First-principles data

FeYC (No. 131) by DFT-r2SCAN => lattice constant a 3.673 Å, lattice constant c 6.976 Å
RuGd7I12 (No. 148), substitutional bromine on the iodine site (site 2 of 2), 4.17% Br doping by DFT-PBEsol => lattice constant a 15.46 Å, lattice constant c 10.64 Å, mean distance from the doped site to its 3 nearest neighbours 2.935 Å, change in volume per atom -0.274 %
H4Al2Si2O9 (No. 1) by r2SCAN+D3(BJ) => lattice constant a 5.139 Å, lattice constant b 5.139 Å, lattice constant c 7.300 Å, density 2.658 g/cm³, mean distance to the nearest neighbour 1.334 Å, mean spacing of the layers 7.037 Å [lab value: a = 5.154 Å (1.5 K, neutron powder diffraction, on the paper's own axes), density 2.6 g/cm³ (kaolinite, 298 K)]
SC16 GaAs (No. 205), substitutional tungsten on the gallium site, substitution level 1/16 by DFT-r2SCAN => lattice constant a 6.962 Å, mean distance from the doped site to its 4 nearest neighbours 2.508 Å, change in volume per atom -0.119 %
CdCaPH (No. 186) by DFT-r2SCAN => lattice constant a 4.238 Å, lattice constant c 9.781 Å
Z-phase CrTaN by DFT-r2SCAN => lattice constant a 2.997 Å, lattice constant c 7.382 Å, density 12.37 g/cm³, mean distance to the nearest neighbour 2.107 Å, shortest distance between two atoms 2.085 Å
PtI3 (C2/c) by DFT-r2SCAN => lattice constant a 6.979 Å, lattice constant b 12.23 Å, lattice constant c 13.45 Å, density 6.796 g/cm³, mean distance to the nearest neighbour 2.649 Å, β of the conventional cell 101.5 ° [lab value: density 7.414 g/cm³]
D019 Ir3Mo, substitutional copper on the iridium site, substitution level 1/18 by DFT-r2SCAN => lattice constant a 5.492 Å, lattice constant c 4.383 Å, mean distance from the doped site to its 12 nearest neighbours 2.720 Å, change in volume per atom -0.489 %
MgAg3, (0001) film, about 7 Å thick by DFT-PBEsol => lattice constant a 5.756 Å, mean distance to the nearest neighbour 2.869 Å, height between the outermost atoms 4.876 Å
KRhTe2 (R-3m), Mn substituting for Rh, 1 in 7 by DFT-r2SCAN => lattice constant a 4.117 Å, lattice constant c 23.35 Å, mean distance from the doped site to its 6 nearest neighbours 2.836 Å, change in volume per atom 1.417 %
monoclinic CaGe2O5, substitutional copper on the germanium site (4-fold site), substitution level 1/8 by DFT-HSE06 => lattice constant a 6.579 Å, lattice constant b 8.808 Å, lattice constant c 6.922 Å, mean distance from the doped site to its 4 nearest neighbours 1.824 Å, change in volume per atom 0.446 %
Mg3Rh2NiIn3 (P-62m) by DFT-r2SCAN => lattice constant a 7.575 Å, lattice constant c 3.148 Å
cubic quadruple perovskite Mn7LaO12, substitutional tin on the manganese site (4-fold site), substitution level 1/14 by DFT-r2SCAN => lattice constant a 7.511 Å, mean distance from the doped site to its 4 nearest neighbours 2.020 Å, change in volume per atom 2.181 %
Pa3P4 (No. 220) by DFT-r2SCAN => lattice constant a 8.292 Å [lab value: a = 8.242 Å (diffraction)]
BiCoLa3 (No. 166), substitutional aluminum on the cobalt site, substitution level 1/7 by DFT-r2SCAN => lattice constant a 7.620 Å, lattice constant c 9.417 Å, mean distance from the doped site to its 6 nearest neighbours 2.908 Å, change in volume per atom 5.161 %
Ni2CoTiSi2 (No. 11) by DFT-r2SCAN => lattice constant a 5.738 Å, lattice constant b 3.560 Å, lattice constant c 6.941 Å, density 6.574 g/cm³, mean distance to the nearest neighbour 2.313 Å, β of the conventional cell 92.47 °